{"compound": "tin(II) telluride", "space_group": "R-3m", "system": "in the GeTe lattice", "method": "DFT (LDA)", "bulk modulus [GPa]": 98, "measured": "unstrained SnTe (Fm-3m): bulk modulus = 37.8 GPa (isotropic average of measured elastic constants)"}